Computed values

| Compound | Space group | Case | Method | Remark | Result | observed |
|---|---|---|---|---|---|---|
| cubic Zn<sub>3</sub>CdO<sub>4</sub> | P-43m | - | DFT-PBEsol | - | polycrystalline transverse sound velocity 2.283 km/s; Debye temperature derived from elastic moduli 328.1 K | - |
| CoAu3Cu2Sn6 | P-3m1 | (10-10) surface, 7.2 Å film | DFT (r2SCAN) | - | density of states within about 0.2 eV of the Fermi energy 0.539 states/eV per atom | - |
| monoclinic Cd<sub>2</sub>Zn<sub>4</sub>S<sub>3</sub>Te<sub>3</sub> | Cm | point defect I<sub>Te</sub> (site 2 of 3), 1 in 9 | DFT (r2SCAN) | - | substitution energy E<sub>sub</sub> 0.99 eV | - |
| In16Se11S | Pm | - | SevenNet-0 (machine-learned potential) | doubtful: it relaxed to a cell whose proportions differ from the given one's by over 8% | max. Γ phonon freq. (computed cell) 227.9 1/cm; alloy formation enthalpy from the Pnnm parent compounds In<sub>4</sub>Se<sub>3</sub> and In<sub>4</sub>S<sub>3</sub> 0.828 meV/atom | - |
| rhombohedral PbBi<sub>2</sub>ZrO<sub>6</sub> | R3 | neutral point defect V<sub>Bi</sub> (site 1 of 2), 30-atom cell, from the pure elements | MACE-MPA-0+D3(BJ) (machine-learned potential) | - | energy of formation 3.09 eV | - |
| tetragonal CaSn<sub>3</sub>Se<sub>2</sub>S<sub>2</sub> | P4/mmm | - | DFT-PBE | - | atomic volume 26.0 Å³/atom | - |
| high-temperature clinoenstatite (MgSiO<sub>3</sub>) | - | - | DFT-PBE | - | length of lattice vector a 10.18 angstrom; lattice constant b 8.836 angstrom; unit cell dimension c 5.367 angstrom; D<sub>calc</sub> 2.994 g/cm3; average nearest-neighbour interatomic distance 1.710 angstrom; lattice parameter β (conventional cell) 112.7 deg | MgSiO3 (enstatite, Pbca): density = 3.21 g/cm³ (specific gravity) |
| (10-10) TaMn<sub>2</sub> Laves phase surface | - | 4.1 Å film | DFT (r2SCAN) | doubtful: it includes the strain energy of another functional's geometry | surface energy 3.59 J m-2 | - |
| cubic Laves phase HfZn<sub>2</sub> | - | - | DFT (LDA) | - | density of states within about 0.4 eV of the Fermi energy 0.925 states/eV per atom | - |
| rhombohedral PbSnSe<sub>2</sub> | R-3m | neutral point defect Pb<sub>Sn</sub>, 28-atom cell, from the pure elements | DFT-PBEsol | - | energy of formation -0.18 eV | - |
| trigonal Ga<sub>2</sub>TeSe | P3m1 | - | PBE0 | - | calculated max. energy gap near E<sub>F</sub> 1.702 eV; calculated E<sub>gap</sub> (HOMO-LUMO) 1.702 eV | GaTe0.5Se0.5 (alloy, monoclinic, C2/m): band gap = 1.8 eV (nanostructure, photoluminescence) |
| LuKF4 | R-3m | - | DFT-PBE | - | C33 75.24 GPa; C44 27.55 GPa; ν<sub>H</sub> 0.279; longitudinal wave velocity of the polycrystalline aggregate 4.226 km/s; polycrystalline transverse sound velocity 2.341 km/s; Debye temperature derived from elastic moduli 307.3 K | - |
| cubic Nb<sub>3</sub>Sn | - | - | optB88-vdW | doubtful: the average over energy may be far from the value at the Fermi level itself, and can even change the other way | density of states within about 0.4 eV of the Fermi energy 1.222 states/eV per atom | - |
| BiSbFe2O6 | R3 | Sn substituting for Fe (6-fold site), 1 in 8 | DFT-PBE | - | substitution energy E<sub>sub</sub> -0.16 eV | - |
| Co2PtPd | Pmmm | - | SevenNet-0 (machine-learned potential) | - | bulk modulus B 190 GPa | - |
| Nb3TiO8 | Cmmm | (010) surface, 10.4 Å film | DFT-PBE | - | calculated bandgap 0.00 eV | - |
| tetragonal GaP | I-4m2 | point defect Sn<sub>Ga</sub>, under +2.4% of biaxial strain in the (001) plane, 6.25% Sn | DFT-PBE | - | length of lattice vector a 3.985 angstrom; unit cell dimension c 5.453 angstrom; mean distance between the dopant and its 4 nearest neighbours 2.569 angstrom; relative variation of the volume per atom 1.117 % | - |
| C16 Zr<sub>2</sub>Ni | I4/mcm | neutral point defect C<sub>i</sub>, 24-atom cell, Ni-rich | DFT-PBE | - | energy of formation 0.21 eV | - |
| (110) orthorhombic MgCd<sub>2</sub>ZnS<sub>2</sub>O<sub>2</sub> surface | Amm2 | 5.2 Å film | DFT (r2SCAN) | doubtful: it includes the strain energy of another functional's geometry | surface energy 0.79 J m-2 | - |
| orthorhombic YScInN<sub>3</sub> | Imm2 | - | PET-OMat-S (machine-learned potential) | - | atomic volume 13.1 Å³/atom | - |
| TaSiC2 | P63mc | N substituting for C (next to 3 Si and 1 Ta), 1 in 16 | DFT-PBE | - | substitution energy E<sub>sub</sub> -0.78 eV | - |
| (110) orthorhombic WMoSi<sub>4</sub> surface | Cmme | 5.9 Å film | DFT-PBE | - | average nearest-neighbour interatomic distance 2.434 angstrom; vertical distance between the film's topmost and bottommost nuclei 5.449 angstrom; separation of the closest pair of atoms 2.332 angstrom | - |
| (100) tetragonal GaAl<sub>4</sub>P<sub>5</sub> surface | I-4 | 4.4 Å film | DFT (r2SCAN) | - | electron affinity χ 5.06 eV | - |
| ScGa2AlN4 | P3m1 | neutral Ga vacancy (site 1 of 2), 32-atom cell | hybrid DFT (HSE06) | - | maximum spin magnetic moment on a single atom 0.570 Bohr magnetons | - |
| monoclinic Bi<sub>3</sub>Sb<sub>3</sub>Se<sub>4</sub>Te<sub>5</sub> | Cm | 2D form, 1 layer | optB88-vdW | doubtful: it includes the strain energy of another functional's geometry | heat of formation -0.16 eV per atom | - |
| (100) orthorhombic BaZnOS surface | Cmcm | 5.9 Å film | SevenNet-l3i5 (machine-learned potential) | - | surface energy 0.56 J m-2 | - |
| rhombohedral V<sub>3</sub>Bi<sub>2</sub> | R-3m | - | SCAN | - | density of states within about 0.4 eV of the Fermi energy 0.824 states/eV per atom | - |
| Ru2IrCuAl4 | Pmmm | neutral Ir vacancy, 32-atom cell, from the pure elements | DFT-PBE | - | energy of formation 1.88 eV | - |
| cubic Al<sub>4</sub>PN<sub>3</sub> | P-43m | neutral point defect Al<sub>i</sub>, 32-atom cell | DFT-PBE | - | calculated E<sub>gap</sub> (HOMO-LUMO) 0.000 eV | - |
| tetragonal Sr<sub>2</sub>HfTiO<sub>6</sub> | I4/m | point defect N<sub>O</sub> (6-fold site), 16.7% N | PBE+U | - | net magnetic moment of the simulation cell (spin only) 1 Bohr magnetons; maximum spin magnetic moment on a single atom 0.744 Bohr magnetons | - |
| rhombohedral SnSb<sub>2</sub>Te<sub>4</sub> | R-3m | 2D form, 2 layers | hybrid DFT (HSE06) | - | electron affinity χ 4.26 eV | - |
| (110) B2 LaZn surface | - | 10.6 Å film | PET-MAD-S 1.6 (machine-learned potential) | - | surface energy 0.82 J m-2 | - |